DFT results

Task: estimate the PBEsol result for tetragonal Sn4PbSe5 (space group I4/mmm, tetragonal) (+1.6% biaxial strain in the (001) plane, other dimensions held).
Answer: ⟨d_NN⟩ 2.970 Å, minimum first-shell coordination distance d_min of Sn 2.949 Å and distance from Sn to its farthest first-shell neighbor 3.036 Å

Q: What does PET-OMat-S (machine-learned potential) give for tetragonal Cd2Cs5As3 (space group I4/mmm, tetragonal)?
A: The cell volume per atom is 38 Å³ per atom.

Q: What does LDA+U give for orthorhombic CoLaO2Se (space group Pmm2, orthorhombic) (on the lattice of LaCoO2S)?
A: The DOS within ~0.2 eV of E_F is 0.410 states/eV per atom.

Task: estimate the PBE+D3(BJ) result for AuCuSn2 (space group Pnnm) (-1.5% biaxial strain in the (100) plane).
Answer: DOS within ~0.2 eV of E_F 0.324 states/eV per atom, strain energy per atom 4.667 meV/atom and mean biaxial stress (tension positive) -2.427 GPa

Task: estimate the GW (G0W0@PBE) result for rhombohedral NbKO3.
Answer: computed minimum direct band gap 4.578 eV

Q: What does LDA (VWN) give for orthorhombic Ni2Fe3 (space group Fmmm, orthorhombic) (+1% biaxial strain in the (001) plane, other dimensions held)?
A: The computed bandgap is 0.0 eV.

Task: estimate the MACE-MPA-0 (machine-learned potential) result for rhombohedral CdSiN2 (space group R3m, rhombohedral) (at 4 GPa).
Answer: cell volume per atom 12 Å³ per atom

Q: What does PBEsol give for tetragonal Fe2CeDySi2 (space group P4mm, tetragonal) (-1% biaxial strain in the (001) plane)?
A: The out-of-plane strain ε_⊥ for the (001) orientation is 0.769 %.

Q: What does LDA give for monoclinic GaInO3 (space group Cm, monoclinic) (remark: doubtful)?
A: The directionally averaged hole effective mass (harmonic mean) is 2.410 mₑ.

Task: estimate the PET-MAD-S 1.6 (machine-learned potential) result for monoclinic SnSiGe8C2 (space group Cm, monoclinic) (+1.6% biaxial strain in the (010) plane).
Answer: strain energy per atom 5.564 meV/atom and mean biaxial stress (tension positive) 2.773 GPa

Task: estimate the PBE result for orthorhombic VWO4 (space group Cmmm, orthorhombic) (spins alternating (110) planes).
Answer: cell volume per atom 11 Å³ per atom

Task: estimate the r2SCAN result for MnP-type NiSi (space group Pnma).
Answer: softest optical mode frequency at q = 0 (negative if unstable) 158.7 cm^-1

Q: What does LDA give for orthorhombic VTaO4 (space group Cmmm, orthorhombic)?
A: The DOS within ~0.2 eV of E_F is 0.582 states/eV per atom, the spin polarisation near the Fermi level is 86.36 % and the highest spin magnetic moment among all atomic sites is 1.569 μB.

Task: estimate the PBEsol result for trigonal CrLiPBr (space group P3m1, trigonal) (+3% biaxial strain in the (0001) plane).
Answer: unit-cell parameter a 3.625 Å, cell length c 6.348 Å, density 3.903 g/cc, ⟨d_NN⟩ 2.537 Å, minimum first-shell coordination distance d_min of Li 2.635 Å and out-of-plane strain ε_⊥ for the (0001) orientation -1.968 %

Task: estimate the PBE+D3(BJ) result for Mg2PI (space group R3m) (remark: without LO-TO splitting).
Answer: highest phonon wavenumber at q = 0 (without LO–TO splitting) 412 cm^-1

Q: What does PBE give for NaHSn2O5 (space group Cm)?
A: The cell volume per atom is 14 Å³ per atom.

Q: What does LDA (VWN) give for hexagonal NiCu (space group P-6m2, hexagonal) (remark: doubtful)?
A: The DOS within ~0.2 eV of E_F is 0.894 states/eV per atom and the highest spin magnetic moment among all atomic sites is 0.000 μB.

Task: estimate the r2SCAN result for Hf2CN (space group R-3m) (+1% biaxial strain in the (11-20) plane).
Answer: computed bandgap 0.0 eV

Q: What does PBE+U give for hexagonal Co12Eu2Si7 (space group P-6, hexagonal)?
A: The highest spin magnetic moment among all atomic sites is 6.640 μB.

Task: estimate the PBEsol result for tetragonal TaTe4 (space group P4/mcc, tetragonal).
Answer: cell volume per atom 29 Å³ per atom
Experimentally, TaTe4 (P4cc) has a volume of 28.89 Å³/atom (diffraction).

Q: What does rSCAN give for orthorhombic NiPtFeCr (space group Pmm2, orthorhombic)?
A: The formation enthalpy is -0.2 eV per atom.

Task: estimate the PBE+D3 result for In2AlSb3 (space group I-4m2).
Answer: cell volume per atom 34 Å³ per atom

Q: What does PBEsol give for monoclinic In5Ag4Au3 (space group Cm, monoclinic) (-0.75% biaxial strain in the (010) plane)?
A: The DOS within ~0.4 eV of E_F is 0.280 states/eV per atom and the mean biaxial stress (tension positive) is -1.036 GPa.

Task: estimate the PBE result for tetragonal Cd2HgSeTe2 (space group I-4m2, tetragonal).
Answer: formation enthalpy -0.4 eV per atom